[r2SCAN's bands fitted to HSE06's (with spin-orbit coupling)] rhombohedral S2Sb2Se (R-3m, #166): E_CBM − E_VBM of the bands used (HSE06+SOC) = 0.56 eV
[r2SCAN+U] cubic CuGa5O8 (F-43m, #216): formation energy from the elements = -1.9 eV per atom
[DFT (r2SCAN)] tetragonal Ba2Nb5O9 (P4/mmm, #123): second-largest principal plasma energy ħω_p as a fraction of the largest = 1, solar absorption efficiency of a flat surface = 62 %, visible light transmittance of a film 10 nm thick = 51 %, negative of the ratio of the real to the imaginary part of the permittivity at 633 nm = 0.00, reflectance R at λ = 633 nm = 34 %, difference in reflectivity between polarization directions at a wavelength of 633 nm = 12 points
[hybrid DFT (HSE06)] monoclinic HO2Y: calculated Eg = 5.8 eV
[Ziman's formula (on r2SCAN's electron-phonon coupling, with PBEsol's spin-orbit correction)] orthorhombic HfIrSi (Pnma, #62): phonon-limited TCR at 300 K = 0.361 % per K
[r2SCAN+rVV10] rhombohedral O9Te4 (R-3, #148): formation energy from the elements = -1.1 eV per atom
[DFT (r2SCAN)] cubic Nb6PdPt (Pm-3, #200): net magnetization = 0.0 μB per atom
[Boltzmann equation in r2SCAN] tetragonal AgCuGaInTe4 (I-4, #82): off-diagonal share of the lattice thermal conductivity at 300 K from r2SCAN Boltzmann transport = 2.00 %, r2SCAN anisotropy ratio (max/min) of the lattice thermal conductivity κL at 300 K = 1.07, lowest directional κL at 300 K (r2SCAN) = 3.47 W/m·K, mode-averaged phonon linewidth normalized by frequency at 300 K with the r2SCAN meta-GGA = 2.1 %, orientation-averaged phonon thermal conductivity at 300 K from r²SCAN Boltzmann transport calculations = 3.64 W/m·K
[DFT (r2SCAN)] monoclinic AsPd2Se (P21/c, #14): formation energy from the elements = -0.3 eV per atom
[DFT (r2SCAN)] tetragonal Lu2O6W (P42/mnm, #136): atomic volume = 13 Å³/atom; vs experimental value: Lu2O6W (P2/c): volume 11.96 Å³/atom (300 K, diffraction)
[hybrid DFT (HSE06)] TbCu3Te3 (R-3) (remark: 4f moments left out): net magnetization = 0.0 μB per atom
[DFT (r2SCAN)] rhombohedral IrO6Sr4 (R-3c, #167): formation energy from the elements = -2.5 eV per atom
[harmonic phonons (r2SCAN+U, with PBEsol+U's Born charges)] popovite (As2Cu5O10), element: Cu: softest zone-centre optic mode frequency (r²SCAN+U, negative when imaginary) = 77 1/cm, highest zone-centre mode frequency from r²SCAN+U, neglecting LO–TO splitting = 836 1/cm, minimum phonon frequency over cell-doubling q-points calculated with r2SCAN+U (negative values indicate imaginary modes) = 47 1/cm, imaginary soft-mode frequency from r2SCAN with a Hubbard U correction (most negative value, 0 if none) = 0 1/cm, maximum phonon frequency (r2SCAN+U) = 881 1/cm, ⟨ωph⟩ (r2SCAN+U) = 369 1/cm
[a fit to the RPA's screening (on r2SCAN's bands)] cryolite (AlF6Na3): screening parameter = 1.48 Å⁻¹
[hybrid DFT (HSE06)] orthorhombic AsCuGeS (Pmn21, #31): net magnetization = 0.0 μB per atom
[hybrid DFT (HSE06)] beta-CCuNS (R3m, #160): formation energy from the elements = 0.1 eV per atom
[Boltzmann equation in r2SCAN] scheelite-type AgTcO4 (I41/a): off-diagonal share of the lattice thermal conductivity at 300 K from r2SCAN Boltzmann transport = 30.97 %, anisotropy factor κ_lat(max)/κ_lat(min) at T = 300 K from the BTE with the r2SCAN meta-GGA = 1.15, r2SCAN BTE phonon thermal conductivity κph in the direction of poorest heat conduction at 300 K = 0.85 W/m·K, average phonon broadening relative to mode frequency at 300 K from the BTE with the r2SCAN functional = 6.77 %, average lattice thermal conductivity at 300 K (r2SCAN) = 0.938 W/m·K
[isotropic Eliashberg theory in r2SCAN] epsilon-Ag3Sn (Pmmn): superconducting Tc within the isotropic approximation to Eliashberg theory = 0.0 K; vs experimental value: superconducting temperature 1.36 K
[DFT-PBEsol] orthorhombic BeO4Rh2 (Pnma, #62), temperature: 300: κL in the highest-conductivity direction (BTE, PBEsol, 300 K) = 70.64 W/m·K, directionally averaged isotopically pure lattice thermal conductivity κ_lat at 300 K from the Boltzmann transport equation with the PBEsol functional = 65.23 W/m·K, relative contribution of four-phonon processes to the scattering of heat-carrying modes at 300 K, from the Boltzmann transport equation with the PBEsol functional = 2.0 %, Λ50 (PBEsol phonon BTE, 300 K) = 202.6 nm, κL along a at 300 K (PBEsol, phonon BTE) = 61.67 W/m·K, BTE-calculated LTC parallel to the b axis at 300 K using the PBEsol functional = 70.64 W/m·K
[G0W0 from HSE06 with spin-orbit coupling] Sc2GeCl2 (R-3m): E_inv (G0W0, negative for inverted bands) = 1.21 eV, classification margin from one-shot GW = 1.21 eV
[DFT (r2SCAN)] cubic antiperovskite AlLa3N: second-largest principal plasma energy ħω_p as a fraction of the largest = 1, solar absorption efficiency of a flat surface = 45 %, visible light transmittance of a film 10 nm thick = 32 %, negative of the ratio of the real to the imaginary part of the permittivity at 633 nm = 0.48, reflectance R at λ = 633 nm = 62 %, difference in reflectivity between polarization directions at a wavelength of 633 nm = 0 points
[hybrid DFT (HSE06)] Rb3BS3 (P21/c): calculated minimum direct band gap = 3.67 eV, calculated band-gap energy (incl. SOC) = 3.67 eV
[HSEsol] TiGe2O6 (P42/mnm): calculated minimum direct band gap = 3.27 eV, calculated band-gap energy (incl. SOC) = 3.27 eV, mass density = 5.65 g/cm^3, energy above the lowest-energy combination of other phases = 38 meV atom⁻¹
[DFT (r2SCAN)] (041) orthorhombic IrLuMg2 surface (Cmcm, #63): specific surface energy = 1.1 J m⁻²
[r2SCAN+rVV10] orthorhombic AuSbSe (Pca21, #29), temperature: 300: highest principal lattice thermal conductivity (LTC) at 300 K from an r2SCAN phonon BTE calculation = 5.18 W/m·K, lattice contribution to the thermal conductivity at 300 K (directional average, single isotope per element, r2SCAN + BTE) = 3.30 W/m·K, 4-phonon to total scattering rate ratio for heat-carrying modes (phonon BTE, r2SCAN, 300 K) = 14.0 %, phonon mean free path at which the normalized cumulative κL reaches 0.5 (BTE with r2SCAN, T = 300 K) = 39.7 nm, lattice contribution to the thermal conductivity along a at 300 K (Boltzmann transport, r2SCAN functional) = 0.56 W/m·K, lattice thermal cond. κ_latt ∥ b (T = 300 K, r2SCAN, Boltzmann eq.) = 5.18 W/m·K
[DFT (r2SCAN)] (100) orthorhombic Ca2Si surface (Pnma, #62): specific surface energy = 0.8 J m⁻²
[hybrid DFT (HSE06)] monoclinic ordered Sr0.25Ca0.75O (C2/m, #12), temperature: 300: c-axis κl at T = 300 K obtained by solving the BTE at the HSE06 level = 6.28 W/m·K
[DFT (r2SCAN)] orthorhombic CGeTm3 (Cmcm, #63): formation energy from the elements = -0.8 eV per atom
[DFT (r2SCAN)] β-GaNi: net magnetization = 0.0 μB per atom
[DFT (r2SCAN)] orthorhombic BaIn2 (Imma, #74): formation energy from the elements = -0.7 eV per atom
[r2SCAN+rVV10] antifluorite K2Te: mass density = 2.55 g/cm^3, energy above the lowest-energy combination of other phases = -159 meV atom⁻¹, energy of cohesion = 2.65 eV per atom; vs experimental value: density 2.51 g/cm³ (fluorite, X-ray), cohesive energy 2.52 eV per atom (heats of formation)
[G0W0 from r2SCAN] orthorhombic PtSrZn (Pnma, #62): inelastic lifetime τ of 2 eV electrons in the G0W0 approximation = 4.9 fs, G0W0 electron inelastic mean free path at 2 eV = 2.6 nm, G0W0 electron inelastic mean free path at 5 eV = 0.7 nm, hot-hole lifetime at 2 eV (G0W0) = 12.8 fs, inelastic mean free path (IMFP) of 2 eV holes from G₀W₀ = 3.2 nm